First-principles data

Crystal; Space group; Case; lab value; Method; Remark; Result
monoclinic C6H6N2O4S; No. 9; under an applied pressure of 1.5 GPa; -; GLLB-SC; -; calculated minimum direct band gap 3.855 eV
hexagonal AgGdO2; No. 194; -; -; r²SCAN+SOC; -; "largest on-site spin moment 6.719 Bohr magnetons; max. abs. orbital moment on a single atom 0.002 Bohr magnetons"
tetragonal PdNi3Pt3Si2; No. 119; under an applied pressure of 6 GPa; -; DFT-PBEsol; -; atomic volume 14 Å3/atom
Mo4S2Te3Se3; Pm; -; -; N12-SX; -; calculated bandgap 1.1 eV
rhombohedral Zn5Be2S7; No. 160; +3% (0001) biaxial strain; -; DFT-HSE06; -; electron band mass 0.25 mₑ
Ge2TeSe; P4/mmm; -1% uniaxial strain along [110]; -; r²SCAN+rVV10; -; "strain energy 1.481 meV per atom; uniaxial tensile stress (negative in compression) -1.878 GPa"
SiSe2; P-3m1; -; SiSe2 (Ibam): volume = 28.28 Å³/atom (diffraction); PBEsol+D3(BJ); -; atomic volume 20 Å3/atom
ScPt3Ge; P4mm; -; -; DFT-r2SCAN; -; compression modulus 138 GPa
rhombohedral NbLa2LiO6; No. 146; -; -; DFT-r2SCAN; doubtful; ΔH_f -3.4 eV atom⁻¹
rhombohedral Al5Ga2P4As3; No. 160; -; -; DFT-r2SCAN; -; hole effective mass (harmonic mean over directions) 0.316 mₑ
orthorhombic Ga3As2Sb; No. 71; -; -; DFT-r2SCAN; -; "density 6.483 g/cm^3; avg. NN distance r_NN 2.632 Å; lattice parameter a 3.762 Å; length of lattice vector b 5.499 Å; unit-cell parameter c 11.90 Å; mean distance between the gallium site and the 6 closest atoms 2.744 Å"
monoclinic MoMg2N3; No. 15; -; -; DFT-r2SCAN; -; calculated bandgap 0.0 eV
monoclinic C14H24Si2; No. 12; -; -; DFT (LDA); doubtful; electron band mass 2.46 mₑ
tetragonal Al2InAgTe4; No. 82; -; -; LDA+SOC; -; calculated bandgap 0.0 eV
tetragonal Al4NiCo5Ti2; No. 139; -; -; DFT-r2SCAN; -; ΔH_f -0.5 eV atom⁻¹
rhombohedral Ga3Rh4Sc; No. 166; -; -; vdW-DF3-opt1; -; ΔH_f -0.9 eV atom⁻¹